chalcopyrite copper indium sulfide / B3LYP / Debye temperature 292 K; vs experiment: Debye temperature 264 K (bulk)
rubidium tetrachloroaurate in C2/c, geometry optimized at the r²SCAN+rVV10 level / HSE06 / calculated band gap 3.17 eV; vs experiment: optical gap 2.37 eV (layered ABX4 type, monoclinic, powder absorption spectroscopy)
defect chalcopyrite HgIn<sub>2</sub>Te<sub>4</sub> / r2SCAN, corrected for spin-orbit coupling / calculated band gap 0.71 eV; vs experiment: band gap 0.86 eV (defect chalcopyrite, 298 K, structure assignment uncertain)
rock-salt strontium sulfide / RPBE / lattice constant a 6.136 Å; vs experiment: a = 6.02 Å (298 K)
phenakite-type lithium molybdate / HSE06+D3 / calculated least direct gap 6.16 eV
Ba<sub>6</sub>Al<sub>4</sub>(B<sub>6</sub>O<sub>13</sub>)(B<sub>6</sub>O<sub>14</sub>)(BO<sub>3</sub>)<sub>2</sub> in P-1 / PBE / formation energy -2.75 eV per atom
C15 HfV<sub>2</sub> in Fd-3m / vdW-DF-cx / elastic constant C33 163 GPa / elastic constant C44 2.6 GPa / elastic constant C66 2.6 GPa; vs experiment: C44 17 GPa (Laves C15, 200 K)
NaCl-type lithium bromide, at the r2SCAN geometry / HISS / calculated band gap 6.78 eV; vs experiment: band gap 7.6 eV (rock salt, mostly low-temperature values)
ZnCo2O4 in Fd-3m / r2SCAN+D4 / formation energy -1.54 eV per atom
B19 TiPd in Pmma / optB86b-vdW / spin moment of Ti 0.00 μB
cubic barium stannate / r2SCANh / isotropic shear modulus 106 GPa / isotropic Young's modulus 262 GPa / isotropic Poisson's ratio 0.236 / elastic constant C11 304 GPa / elastic constant C12 96.2 GPa / elastic constant C13 96.2 GPa; vs experiment: shear modulus 99.9 GPa (cubic, ceramic), Young's modulus 244 GPa (cubic, ceramic), Poisson's ratio 0.221 (polycrystal, 95% dense, ultrasonic pulse-echo)
Mo2BC in Cmcm / rev-vdW-DF2 / bulk modulus 325 GPa
AgTe in Pnma / PBE / volume 27.3 Å³ per atom; vs experiment: volume 25.74 Å³/atom (diffraction)
TiRh3 in Pm-3m / rev-vdW-DF2 / lattice constant a 3.825 Å; vs experiment: a = 3.823 Å (L1_2)
diyttrium carbide electride / r2SCANh / magnetic moment 0.12 μB per atom
cubic strontium fluoride in Fm-3m / HSE06+D3 / TO phonon at Γ 222 cm⁻¹; vs experiment: zone-centre TO phonon 217 cm⁻¹ (fluorite, F1u mode, infrared)
Ni3Sn-type lanthanum trialuminide in P6<sub>3</sub>/mmc / revPBE+D3 / formation energy -0.41 eV per atom; vs experiment: formation enthalpy -176 kJ/mol (powder, direct calorimetry)
rock-salt potassium bromide in Fm-3m / revPBE / volume 40.9 Å³ per atom; vs experiment: volume 35.94 Å³/atom (diffraction)
Ti2Ag in I4/mmm / vdW-DF3-opt2 / formation energy -0.07 eV per atom; vs experiment: formation enthalpy -6.901 kJ/mol (powder, direct synthesis calorimetry)
AuSe in C2/m / MACE-MPA-0 (a learned potential that was trained on PBE), at its own relaxed structure and not DFT's / volume 26.0 Å³ per atom; vs experiment: volume 23.02 Å³/atom (diffraction)
CeCu2Si2 in I4/mmm / revPBE+D3 / volume 15.4 Å³ per atom; vs experiment: volume 16.59 Å³/atom (198 K, diffraction)
YbB6 in Pm-3m / MS2 / longitudinal speed of sound 6.96 km/s / transverse speed of sound 3.85 km/s / Debye temperature 537 K; vs experiment: Debye temperature 265 K
Heusler Co2TiSn in Fm-3m / optB88-vdW / formation energy -0.36 eV per atom; vs experiment: formation enthalpy -154 kJ/mol (powder, 298 K, high-temperature direct synthesis calorimetry)
Heusler Co<sub>2</sub>MnSi in Fm-3m / HSE06 / magnetic moment 1.27 μB per atom; vs experiment: saturation moment per atom 1.242 μB (L2_1 Heusler, 5 K, SQUID magnetometry)